Computed values

At the MACE-MPA-0+D3(BJ) (machine-learned potential) level, HfPtSe4 (No. 10) (+1.5% uniaxial strain parallel to [001]) shows a strain energy of 0.846 meV atom⁻¹ and an axial stress under uniaxial loading (tensile positive) of 0.806 GPa.
According to optB88-vdW, ZrO2 (No. 12) has a computed bandgap energy of 4.28 eV. Experimentally, ZrO2 (phase not stated) has a band gap of 5.8 eV (indirect).
According to r2SCAN, MgCr2O4 (No. 141) ((001) biaxial strain, ε = +3%) has an a-axis length of 6.103 angstrom, a lattice parameter c of 7.908 angstrom, a ρ_calc of 4.336 g/cc, a mean distance to the closest neighbouring atom of 1.988 angstrom, a minimum first-shell distance around Mg of 1.986 angstrom and a longest Mg bond length in the first coordination shell of 1.986 angstrom. In the lab, unstrained MgCr2O4 (I41/amd) shows a = 5.896, c = 8.321 Å (10 K, high-resolution neutron powder diffraction). In the lab, unstrained MgCr2O4 (spinel, Fd-3m) shows a density of 4.43 g/cm³ (calculated X-ray density).
At the PET-OMAD-S (machine-learned potential) level, rhombohedral Sb (No. 166) shows a volume per atom of 29.8 Å3/atom. Experiment gives Sb (R-3m) a volume of 30.14 Å³/atom (diffraction).
At the PBEsol level, CrW2CN2 (No. 38) shows a volume per atom of 9.5 Å3/atom.
At the PBEsol level, TiMo4 (No. 166) (at a pressure of 6 GPa) shows a volumetric change of -2.624 %.
According to PBEsol, NiTi2 (No. 225) has a volume per atom of 16.0 Å3/atom. As measured, NiTi2 (Fd-3m) has a volume of 14.94 Å³/atom (diffraction).
At the PBE level, Bi2O2Se (No. 139) (+0.75% uniaxial strain parallel to [001]) shows a computed lowest direct band-gap energy E_dir of 1.331 eV.